First-principles data

| compound | symmetry | case | theory | remark | result | expt. |
|---|---|---|---|---|---|---|
| NbMo2O6 | P42/mnm | - | r2SCAN | - | theoretical density 6.11 g cm⁻³; ΔE vs. competing phases 54 meV/atom; cohesive energy (E_coh) 6.16 eV/atom | - |
| Na2NiO2 | #36 | - | the Bethe-Salpeter equation for an X-ray absorption spectrum (on r2SCAN's bands) | at one of O's 2 sites | BSE-calculated cross-section σ at the first peak of the oxygen K-edge NEXAFS spectrum 2.20 Mb | - |
| KInS2 | #194 | - | r2SCAN+rVV10 | - | volume 24 Å³ per atom | KInS2 (C2/c): volume = 27.91 Å³/atom (diffraction) |
| vasilite (Pd16S7) | - | - | r2SCAN | - | E_f -0.3 eV/atom | formation enthalpy = -579 kJ/mol (give or take 0.016, at 298 K, by high-temperature mixing calorimetry) |
| Ga2CS | #122 | temperature: 300, mass of: S, mass: 82.9 | Boltzmann equation in r2SCAN, with S's mass set to 82.9 | - | coherence fraction κC/(κP + κC) at room temperature from r2SCAN BTE calculations with one element's mass modified 0.62 %; relative weight of four-phonon processes in the scattering of heat-conducting phonons at room temperature after changing the mass of one atomic species (r2SCAN Boltzmann transport) 7.8 %; phonon MFP at 50% κL accumulation at room temperature from the r2SCAN BTE with the atomic mass of one element modified 123.4 nm; κL along a at room temperature (BTE, r2SCAN, one element's mass modified) 25.84 W/mK; b-axis lattice thermal conductivity at room temperature (BTE, r2SCAN) with the atomic mass of one element changed 25.84 W/mK; lattice thermal conductivity along the c axis at room temperature (BTE, r2SCAN, one element's mass modified) 30.14 W/mK | - |
| Mg2CdZn2Se5 | #44 | - | MPB, on r2SCAN+rVV10 with the gap of HSE06 | - | smallest distance between the centers of two waveguides for 633 nm light 768 nm | - |
| KBaCu2Te4 | I4mm | wavelength: 633, thickness: 10 | PBEsol | - | lowest plasma energy ħω_p over all polarisations 0.16 eV; middle principal plasma frequency normalised by the highest 1; photon-energy span of the optically clear window above the lowest-lying plasmon mode 0.00 eV; optical reflectivity at a wavelength of 633 nm 17 %; −ε1/ε2 at 633 nm 0.00; CIELAB L* 55 | - |
| SrCu2As2 | #139 | - | r2SCAN+rVV10 | - | E_f -0.6 eV/atom | - |
| V2WO6 | #136 | - | r2SCAN | - | G 103 GPa; Young's modulus 267 GPa | - |
| Zn4O3Te | I-42m | - | r2SCAN | - | theoretical density 6.09 g cm⁻³; ΔE vs. competing phases 218 meV/atom; cohesive energy (E_coh) 3.21 eV/atom | - |
| In2AlAs3 | #119 | - | Boltzmann equation in r2SCAN+rVV10 | - | coherence fraction κC/(κP + κC) at room temperature from r2SCAN BTE calculations 0.43 %; r2SCAN Boltzmann-transport lattice thermal conductivity anisotropy (highest/lowest direction) at room temperature 1.58; minimum principal component of κph(300 K) from the BTE at the r²SCAN level 12.76 W/mK; average relative linewidth ⟨Γ/ω⟩ at room temperature from the r2SCAN phonon Boltzmann equation 0.65 %; mean phonon thermal conductivity κph at room temperature calculated using r2SCAN with van der Waals corrections 17.7 W/mK | - |
| RbCu2TaTe4 | #40 | temperature: 300, mass of: Rb, mass: 10.0 | Boltzmann equation in r2SCAN, with Rb's mass set to 10 | - | coherence fraction κC/(κP + κC) at room temperature from r2SCAN BTE calculations with one element's mass modified 13.92 %; relative weight of four-phonon processes in the scattering of heat-conducting phonons at room temperature after changing the mass of one atomic species (r2SCAN Boltzmann transport) 28.5 %; phonon MFP at 50% κL accumulation at room temperature from the r2SCAN BTE with the atomic mass of one element modified 10.8 nm; κL along a at room temperature (BTE, r2SCAN, one element's mass modified) 0.50 W/mK; b-axis lattice thermal conductivity at room temperature (BTE, r2SCAN) with the atomic mass of one element changed 0.20 W/mK; lattice thermal conductivity along the c axis at room temperature (BTE, r2SCAN, one element's mass modified) 0.86 W/mK | - |